According to G₀W₀@HSE06, Ba2ZnWO6 (Fm-3m) (on the r2SCAN structure) has a calculated band gap of 5.12 eV.
According to G₀W₀@r²SCAN, beta-SrCN2 (R-3m) (on the r2SCAN structure) has a calculated band gap of 5.51 eV.
According to B3LYP, PbO-type FeTe has a calculated band gap of 1.64 eV.
At the TASK level, Bi2Fe4O9 (Pbam) (on the r2SCAN+U structure) shows a calculated band gap of 2.40 eV. In experiments on it, the band gap is 2.1 eV (approximate value).
According to PBE0, skutterudite CoSb3 has a calculated band gap of 1.23 eV. In the lab, it shows a band gap of 0.2 eV (skutterudite, approximate value).
At the HSEsol level, zinc-blende GaSb (F-43m) shows a calculated band gap of 0.89 eV. In experiments on GaSb (F-43m), the band gap is 0.7 eV (ZnS type, 298 K).
According to DD-RSH-CAM with spin-orbit coupling, perovskite BaO3Sn (on the r2SCAN structure) has a calculated band gap of 3.69 eV. Measurements on it find a band gap of 3.0 eV.
At the BLYP level, tetragonal PtS shows a calculated band gap of 0.21 eV. Experimentally, it has an optical gap of 1.4 eV (at an unstated temperature, by diffuse reflectance).
According to HSE06, fluorite O2U (on the r2SCAN+U structure) has a calculated band gap of 2.47 eV. Experimentally, it has a band gap of 2.1 eV (fluorite (cubic), single crystal, spectroscopic ellipsometry).
According to r²SCAN with spin-orbit coupling, Ba3Bi2TeO9 (P-3c1) (on the r2SCAN structure) has a calculated band gap of 1.77 eV.
At the rev-vdW-DF2 level, ClFeO (Pmmn) shows a calculated band gap of 0.19 eV. As measured, it has a band gap of 1.9 eV.
At the G₀W₀@r²SCAN level, diamond cubic Si (on the r2SCAN structure) shows a calculated band gap of 1.33 eV. In the lab, Si (Fd-3m) shows a band gap of 1.1 eV (diamond structure, 0 K).
According to r²SCANh, Bi3CsSe5 (Pnma) has a calculated band gap of 1.64 eV.
According to DD-RSH-CAM with spin-orbit coupling, perovskite BaS3Zr (Pnma) (on the r2SCAN+rVV10 structure) has a calculated band gap of 1.94 eV. Experiment gives BaS3Zr (Pnma) a band gap of 1.92 eV (single crystal, 295 K, band-to-band photoluminescence).
At the HSEsol level, CdSb-type SbZn shows a calculated band gap of 0.56 eV. Experiment gives it a band gap of 0.5 eV (orthorhombic, indirect).
According to r²SCANh, MoO7TeZn2 (P21) has a calculated band gap of 4.69 eV.